Simulation summary

monoclinic KCoAu3C6N6 (space group C2, No. 5) was studied in DFT-r2SCAN, where its volume equals 17.9 Å³/atom. Measurements on KCoAu3C6N6 (P312) find a volume of 18.54 Å³/atom (diffraction).
monoclinic AlSeI (space group P21/m, No. 11) was studied in r2SCAN+rVV10, where its volume equals 32.5 Å³/atom.
trigonal Gd2GeI2 (space group P-3m1, No. 164) was studied in r2SCAN+rVV10, where its volume equals 33.4 Å³/atom.
Within r2SCAN+rVV10, tetragonal Ba5Po3F4 (space group P4/mmm, No. 123) is found to have a volume of 29.5 Å³/atom.
Within DFT-r2SCAN, cubic NiMgP (space group F-43m, No. 216) is found to have a volume of 14.3 Å³/atom.
Within vdW-DF3-opt2, trigonal Tl2OCl3 (space group P-3m1, No. 164) is found to have a volume of 24.3 Å³/atom.
Within DFT-r2SCAN, Zr3Mn2 (space group I4/mmm) is found to have a volume of 19.8 Å³/atom.
trigonal lithium fluoroborate (space group P3121, No. 152) was studied in DFT-PBE, where its volume equals 13.8 Å³/atom. As measured, it has a volume of 12.67 Å³/atom (200 K, diffraction).